rock-salt SrTe (Fm-3m); GW (G0W0@PBE); calculated minimum vertical band gap: 3.646 eV; vs observed: smallest direct gap = 3.6 eV (optical spectroscopy)
TlAg3Se2 (C2/m); DFT-PBE; calculated minimum vertical band gap: 0.520 eV
Pb3Hf2TiO9 (P4/mmm); PBEsol+U; calculated minimum vertical band gap: 2.195 eV
BaPbHf2O6 (P4/mmm), -3% biaxial strain in the (001) plane, other dimensions held; MS2; calculated minimum vertical band gap: 3.787 eV
Mg2CdZnO4 (Pm), (001) in-plane biaxial strain of +1.6%; GW (G0W0@PBE); calculated minimum vertical band gap: 2.367 eV
hafnium silicate (HfSiO4) (Cmmm), (001) in-plane biaxial strain of +1.2%; GW (G0W0@PBE); calculated minimum vertical band gap: 3.586 eV
trigonal Te (P3121), +1.2% biaxial strain in the (0001) plane; PBE+D3(BJ) (remark: doubtful: the gap is so narrow that the bands may be crossed or inverted); calculated minimum vertical band gap: 0.086 eV; vs observed: unstrained Te (P3121): band gap = 0.34 eV (direct)
CdPbO2 (P4mm); LDA (VWN); calculated minimum vertical band gap: 1.579 eV
cesium hexachloropalladate(IV) (Cs2PdCl6) (Fm-3m); HSEsol; calculated minimum vertical band gap: 2.603 eV
zinc-blende SiGe (F-43m), +3.38% shear strain between [110] and [001]; HSE06@PBE; calculated minimum vertical band gap: 2.188 eV
PtO2, sheet; DFT (r2SCAN); calculated minimum vertical band gap: 2.514 eV
ZnBi2SnO6 (R3), +1% axial strain in the [11-20] direction; DFT (LDA); calculated minimum vertical band gap: 3.144 eV
InGaAlN3 (Cm); HSE06@PBE; calculated minimum vertical band gap: 2.404 eV
NaAgCl2 (P3m1); TPSS; calculated minimum vertical band gap: 2.190 eV
InGa3Se3S (P3m1), (0001) in-plane biaxial strain of -2.4%; HSE06@PBE; calculated minimum vertical band gap: 1.995 eV
AlIn3P4 (P-43m), lattice fixed to that of AlIn3As4; DFT (LDA); calculated minimum vertical band gap: 0.166 eV; vs observed: AlIn3P4 (alloy, P63mc): band gap = 2.05 eV (nanostructure, 300 K, cathodoluminescence)
Sn5SSe9 (P3m1); HSE06@PBE; calculated minimum vertical band gap: 1.348 eV
otavite (cadmium carbonate); HSE06@PBE; calculated minimum vertical band gap: 5.241 eV
Zn4GeSiO8 (I-4), +1.5% axial strain in the [001] direction; HSE06@PBE; calculated minimum vertical band gap: 4.330 eV
ZrSnO4 (Cmmm), on the lattice of GeSnO4; DFT-PBEsol; calculated minimum vertical band gap: 2.988 eV
Al3AsSb2 (Imm2); GW (G0W0@PBE); calculated minimum vertical band gap: 1.787 eV
ScNbO4 (P-4m2); hybrid DFT (HSE06); calculated minimum vertical band gap: 3.477 eV; vs observed: ScNbO4 (P2/c): optical gap = 4.8 eV (from a fit with excitons, not a Tauc plot, at room temperature, by diffuse reflectance, on a powder)
WS2 (P63/mmc); r²SCAN+D3(BJ); calculated minimum vertical band gap: 1.898 eV; vs observed: smallest direct gap = 1.98 eV (300 K, A exciton transition energy, exciton binding not added)
molybdenum diselenide (MoSe2), atomically thin sheet; AM05; calculated minimum vertical band gap: 1.564 eV